Calculated properties

formula & space group & case & theory & remark & theoretical electronic band gap [eV] & observed \\
\hline
WZrC2 & P-6m2, no. 187 & uniaxially strained by +1.2% along [1-100] & DFT (PBEsol) & - & 0.00 & - \\
AgInO & P4/mmm, no. 123 & - & AM05 & - & 0.00 & - \\
AlGa2InAs4 & Cm, no. 8 & uniaxially strained by -1.5% along [001] & hybrid DFT (HSE06) & - & 1.53 & - \\
CrB-type AlHf & Cmcm, no. 63 & at 15 GPa & DFT (r2SCAN) & - & 0.00 & - \\
AlInSb2 & P-4m2, no. 115 & -2.25% equibiaxial strain in (001), other strain components zero & DFT (LDA) & - & 0.68 & - \\
Ba3ZrSn2O9 & P4/mmm & at 2 GPa & HSE06@PBE & - & 3.28 & - \\
macedonite (lead titanium oxide) & - & -1% (001) biaxial strain & PBE0 & - & 3.64 & - \\
CsCNSe & Pnma, no. 62 & - & RPBE & - & 3.90 & - \\
Cs2O6IBr & Cm, no. 8 & -2% (001) biaxial strain & DFT (PBEsol) & - & 2.95 & - \\
Bi2ScLiO7 & C2, no. 5 & - & hybrid DFT (HSE06) & - & 1.93 & - \\
SiGe7 & Amm2, no. 38 & - & hybrid DFT (HSE06) & - & 0.55 & - \\
Sc2YLaO6 & P-3m1, no. 164 & +3% (10-10) biaxial strain & hybrid DFT (HSE06) & - & 4.80 & - \\
Pb2CGe & P3m1, no. 156 & - & vdW-DF & - & 0.00 & - \\
AlGa3N4 & P3m1, no. 156 & - & hybrid DFT (HSE06) & - & 3.44 & Al0.25Ga0.75N (alloy): optical gap = 4.2 eV (film, nanostructure, 10 K, approximate absorption edge, waveguide layer in GaN quantum dot heterostructure, photoluminescence excitation) \\
GaScMgO4 & R3m, no. 160 & uniaxially strained by +4.5% along [0001] & r2SCAN0 & - & 5.59 & - \\
magnesium germanium nitride & R3m, no. 160 & - & GW (G₀W₀@PBEsol) & - & 1.34 & MgGeN2 (Pna21): band gap = 4.28 eV (film, optical transmittance) \\
Ga5Ca & F-43m, no. 216 & at 0.5 GPa & r2SCAN+D3(BJ) & - & 0.00 & - \\
Fe6ZrGe6 & P6/mmm, no. 191 & -2.4% (11-20) biaxial strain & DFT (r2SCAN) & - & 0.00 & - \\
TaZrSi2 & Cmmm, no. 65 & - & DFT (PBE) & - & 0.00 & - \\
strontium zirconium oxide & Cm, no. 8 & at the lattice parameters of CaZrO3 & HSE06@PBE & - & 5.00 & - \\
Si4C3Ge & Amm2, no. 38 & uniaxially strained by +2% along [001] & r2SCAN+D3(BJ) & - & 0.00 & - \\
potassium trifluorozincate fluoroperovskite & - & - & hybrid DFT (HSE06) & doubtful: the step to a band edge, which was taken from another method's bands, may not hold here & 6.00 & - \\
Al4Sb3As & P-43m, no. 215 & at the lattice parameters of Ga4Sb3As & hybrid DFT (HSE06) & - & 1.38 & - \\
GeSi5N8 & Pm, no. 6 & -1.6% (001) biaxial strain & DFT (PBEsol) & - & 4.11 & - \\
MnNiF4 & Cmmm & - & hybrid DFT (HSE06) & - & 4.06 & - \\
ZrHf3O8 & P-4m2, no. 115 & -1.2% (001) biaxial strain & DFT (LDA) & - & 4.26 & - \\
HfZr3O8 & P-4m2 & - & HSE06@PBE & - & 6.17 & - \\
hafnium nitride bromide & - & sheet & revPBE & - & 2.07 & - \\
GeSSe & P1, no. 1 & - & HSE06@PBE & - & 2.69 & - \\
CdHgSeTe & Pmm2, no. 25 & -4.5% equibiaxial strain in (010), other strain components zero & hybrid DFT (HSE06) & - & 0.64 & - \\
cubic indium(III) phosphide & F-43m, no. 216 & +2.4% equibiaxial strain in (110), other strain components zero & GW (G₀W₀@PBE) & - & 0.54 & unstrained InP (cubic, F-43m): band gap = 1.34 eV (293 K) \\
AlGa2P3 & Cm, no. 8 & - & HSE06@PBE & - & 2.26 & - \\